Computed values

| formula | space group | system | theory | remark | result | experiment |
|---|---|---|---|---|---|---|
| NbSiC2 | R3m | - | PET-OMAD-S (machine-learned potential) | - | mean atomic volume 12.2 Å³ per atom | - |
| RuPdGe2 | P21 | - | DFT-PBE | - | unit-cell edge length a 4.891 Å; cell parameter along the b axis 4.944 Å; c-axis length 4.999 Å; density ρ 9.697 g/cm³; average nearest-neighbour interatomic distance 2.513 Å; lattice angle β of the conventional cell 91.52 ° | - |
| MgCdHg2Te4 | Pmm2 | -0.75% uniaxial strain along [001] | HSE06@PBE | - | calculated direct band gap 0.993 eV | - |
| alpha-quartz silica | - | -2% (0001) biaxial strain | HSE06@PBE | - | calculated bandgap 7.63 eV | unstrained SiO2 (quartz, P3121): band gap 9.0 eV (approximate) |
| molybdite (molybdenum trioxide) | - | - | PBE0@PBE | - | calculated direct band gap 4.952 eV | MoO3 (orthorhombic alpha-MoO3, Pnma): smallest direct gap 3.2 eV (nanostructure, diffuse reflectance spectroscopy) |
| SrAl2HfO6 | Imm2 | - | HSE06@PBE | - | calculated bandgap 5.95 eV | - |
| wurtzite AlN | P63mc | - | DFT (LDA) | - | calculated direct band gap 4.040 eV | band gap 6.02 eV (wurtzite, 298 K) |
| KScHf2O6 | Amm2 | - | PET-OMat-S (machine-learned potential) | - | mean atomic volume 14.0 Å³ per atom | - |
| PbO | - | sheet | DFT (LDA) | - | ionization potential (IP) 4.96 eV | - |
| magnesium orthosilicate (Mg2SiO4) | Fd-3m | - | DFT-PBE | - | electron effective mass 0.38 m_0 | - |
| SnGeSi4 | C222 | - | DFT (LDA) | - | electron effective mass 0.27 m_0 | - |
| Cd3Mg4O7 | Imm2 | - | DFT-r2SCAN | - | hole conductivity effective mass (directional harmonic mean) 1.504 m_0 | - |
| RbYTiO4 | I4mm | constrained to the RbLaTiO4 lattice | DFT-HSE06 | - | calculated bandgap 3.73 eV | - |
| Zn2SnGeO6 | R3 | - | DFT-PBE | - | mean atomic volume 10.8 Å³ per atom | - |
| Nb5Al2C3 | R-3m | - | PET-OMAD-S (machine-learned potential) | - | formation energy from the elements -0.59 eV per atom | - |
| Al3PAsBi | Imm2 | - | DFT (LDA) | without LO-TO splitting | top zone-centre optical mode 401 cm⁻¹ | - |